According to PBE0-1/3, ordered Zn<sub>0.2</sub>Cd<sub>0.2</sub>Hg<sub>0.6</sub>S<sub>0.4</sub>Te<sub>0.6</sub> in Pm has a calculated band gap of 0.42 eV. According to optB88-vdW, the HfSn<sub>6</sub>V<sub>6</sub>(10-11) surface in P6/mmm (film thickness 8.3 Å) has a calculated band gap of 0.00 eV. According to AM05, BaAl2S4 in Cccm has a calculated band gap of 3.81 eV. Experiment gives BaAl2S4 (cubic, Pa-3) a band gap of 4.1 eV. According to hybrid DFT (HSE06), the Li<sub>2</sub>O(001) surface in Pnma (film thickness 11.7 Å) has a calculated band gap of 3.89 eV. When bulk Li2O (Fm-3m) is measured, the optical gap is 6.6 eV (optical absorption). At the hybrid DFT (HSE06) level, a (100) slab of Au<sub>4</sub>InSrZn (~7 Å thick) shows a calculated band gap of 0.00 eV. At the hybrid DFT (HSE06) level, In<sub>3</sub>MgSr in I-4m2 shows a calculated band gap of 0.00 eV. According to hybrid DFT (HSE06), the IrRu<sub>2</sub>Si<sub>3</sub>(110) surface in P4/mmm (film thickness 8.3 Å) has a calculated band gap of 0.00 eV. At the rev-vdW-DF2 level, a (101) film of Ca5Ag4Zn (about 7 Å thick ({510} on the underlying cubic axes)) shows a calculated band gap of 0.00 eV. According to DFT-PBEsol, the ClNa(001) surface (film thickness 14.0 Å) has a calculated band gap of 5.04 eV. Measurements on bulk ClNa (Fm-3m) find a band gap of 8.75 eV (at an uncertain temperature). According to BLYP, the Al<sub>4</sub>Ir<sub>2</sub>NiPt(110) surface in P4mm (film thickness 10.4 Å) has a calculated band gap of 0.00 eV. At the hybrid DFT (HSE06) level, the CoP<sub>2</sub>Ru(001) surface in P2<sub>1</sub>/m (film thickness 11.5 Å) shows a calculated band gap of 0.00 eV. According to DFT-PBEsol, AsCdPSr<sub>2</sub> in Cmc2<sub>1</sub> has a calculated band gap of 0.67 eV. According to GW (G0W0@r2SCAN), the (11-20) surface of InAlAs2 in P3m1 (4.1 Å film) has a calculated band gap of 3.30 eV. According to hybrid DFT (HSE06), the Al<sub>5</sub>Ni<sub>3</sub>Ru<sub>2</sub>(100) surface in Cmmm (film thickness 8.1 Å) has a calculated band gap of 0.00 eV. According to hybrid DFT (HSE06), the (110) surface of AuAl8 in I4/mmm (12.0 Å film) has a calculated band gap of 0.00 eV. At the hybrid DFT (HSE06) level, the (100) surface of CaAu2Si2 in I4/mmm (10.8 Å film) shows a calculated band gap of 0.00 eV.